Simulation summary

When Cs2VF5 (Pnma) is calculated with r2SCAN+U, the shear modulus is 17 GPa and the Young's modulus is 43 GPa. When Cs2Al2O(PO4)2 (P-1) is calculated with HSE06, the calculated band gap is 6.69 eV. We ran derived from VASP (r2SCAN) and from the RPA on formation and cohesion (on r2SCAN's orbitals) on HfTiC₂ (R-3m) and found that its disagreement between the RPA's formation energy and the functional's is 0.042 eV per atom. We ran G0W0 with the Bethe-Salpeter equation (from r2SCAN) on Ba₆Y₂Al₄O₁₅ (P2/c) and found that its calculated optical gap by G0W0 and the Bethe-Salpeter equation is 5.72 eV, its energy of the lowest direct exciton by G0W0 and the Bethe-Salpeter equation is 5.72 eV and its calculated binding energy of the exciton that the optical gap counts is 0.62 eV. We ran DD-r2SCANH with spin-orbit coupling on Y₃Ga₅O₁₂ (Ia-3d) and found that its calculated band gap is 6.59 eV. In experiments on Y3Ga5O12 (Ia-3d), the band gap is 6.6 eV (garnet, 298 K). When Sc₂(SeO₃)₂(SeO₄) (P2₁/c) is calculated with r2SCAN+rVV10, the bulk modulus is 51 GPa. We ran r2SCAN on Y2Ni2Ga7Ge (Amm2) and found that its density is 7.01 g/cm³, its energy above competing phases is 26 meV/atom, its cohesive energy is 3.98 eV/atom and its states at Fermi level is 0.25 per eV per atom. When Cu₂Cd₃P₁₀ (R3m) is calculated with r2SCAN, harmonic, the lowest optical phonon at Γ (negative if imaginary) by r2SCAN is 60 cm⁻¹, the highest phonon at Γ without the LO shift by r2SCAN is 474 cm⁻¹, the lowest phonon among the waves that double the cell (negative if imaginary) by r2SCAN is 45 cm⁻¹, the most imaginary phonon (negative, or 0 if there is none) by r2SCAN is 0 cm⁻¹, the top of the phonon spectrum by r2SCAN is 480 cm⁻¹ and the mean phonon frequency by r2SCAN is 251 cm⁻¹. When the (116) surface of Li3RhAl4 (I4/mmm) is calculated with r2SCAN, the surface energy is 1.14 J/m2. When low-cristobalite GaPO₄ is calculated with r2SCAN, the calculated band gap is 5.36 eV. As measured, GaPO4 (P3121) has a band gap of 7.1 eV. When TiCoP (Pnma) is calculated with r2SCAN+DMFT at 600 K with a fixed double counting, paramagnetic, the paramagnet's gap by DMFT is 0.0 eV, the mass enhancement by DMFT is 1.20, the electronic heat capacity coefficient γ by DMFT, per formula unit is 1.1 mJ/(mol K²), the largest instantaneous local moment along one axis by DMFT is 1.59 μB and the paramagnet's largest lasting local moment along one axis by DMFT is 0.00 μB. We ran r2SCAN+rVV10 on K₂GeTe₄ (P2₁/c) and found that its bulk modulus is 15 GPa. We ran r2SCAN+U on Sr₄Cr₃O₉ (C2) and found that its magnetic moment is 0.00 μB/atom. When FeCd (P6/mmm) is calculated with r2SCAN, the magnetic moment is 0.00 μB/atom. We ran HSE06 on CdAsP (I2₁2₁2₁) and found that its magnetic moment is 0.00 μB/atom. When ZnBe₃Te₄ (I-42m) is calculated with r2SCAN, the volume is 24.0 Å³/atom. We ran PBEsol+DMFT at 600 K with U = 6 eV, J = 0.7 eV and a fixed double counting, paramagnetic on Ca3Ni7C2 (R-3m) (u: 6.0, j: 0.7, double counting: fixed, bands: pbesol, kelvin: 600) and found that its paramagnet's gap by DMFT is 0.0 eV, its mass enhancement by DMFT is 1.13, its electronic heat capacity coefficient γ by DMFT, per formula unit is 8.4 mJ/(mol K²), its paramagnet's largest lasting local moment along one axis by DMFT is 0.04 μB and its largest instantaneous local moment along one axis by DMFT is 0.99 μB. When MnSnF₄ (P-1) (double counting: following, bands: pbesol, kelvin: 600) is calculated with PBEsol+DMFT at 600 K with no U on the anions, paramagnetic, the paramagnet's gap by DMFT is 3.06 eV, the paramagnet's largest lasting local moment along one axis by DMFT is 4.85 μB and the largest instantaneous local moment along one axis by DMFT is 4.87 μB. We ran r2SCAN on the (010) surface of NbGaGe (Fdd2) and found that its work function is 3.81 eV. We ran r2SCAN on PtGeSe (Pca2₁) and found that its volume is 18.6 Å³/atom. In the lab, it shows a volume of 18.24 Å³/atom (diffraction). We ran HSE06 on YSb₃Te₆ (P2₁/m) and found that its calculated band gap is 0.70 eV. We ran r2SCAN on CaZrN₂ (R-3m) and found that its shear modulus is 133 GPa and its Young's modulus is 319 GPa. We ran r2SCAN on wurtzite GaAs (P63mc) and found that its formation energy is -0.44 eV/atom. When GaAs (F-43m) is measured, the formation enthalpy is -0.368 eV/atom (298 K). When MnPd4Al3 (R-3m) is calculated with r2SCAN, the density is 8.10 g/cm³, the energy above competing phases is 19 meV/atom, the cohesive energy is 4.61 eV/atom and the states at Fermi level is 0.32 per eV per atom. We ran r2SCAN+rVV10 on CuGa₃As₂Se₂ (P-4m2) and found that its bulk modulus is 74 GPa. We ran r2SCAN+rVV10 on ZnIn₂Se₄ (I-4) and found that its density is 5.41 g/cm³, its energy above competing phases is -19 meV/atom and its cohesive energy is 3.28 eV/atom. In the lab, it shows a density of 5.44 g/cm³ (defect chalcopyrite). When the (11-20) facet of Zr₅AlSn₃ (P6₃/mcm) is calculated with r2SCAN, the surface energy is 1.66 J/m2. When WP (I4₁md) is calculated with r2SCAN, the formation energy is -0.38 eV/atom. When Cs₂Cu(SO₄)₂·6H₂O (P2₁/c) is calculated with r2SCAN+U+rVV10, the density is 2.97 g/cm³ and the energy above competing phases is -5 meV/atom. We ran r2SCAN on BeB₁₂C₂ (R-3m) and found that its volume is 7.4 Å³/atom. We ran r2SCAN on Al₁₇O₂₁N₃ (P1) and found that its bulk modulus is 223 GPa. When ZnBeGe₂N₄ (I-4) is calculated with HSE06, the calculated least direct gap is 3.83 eV.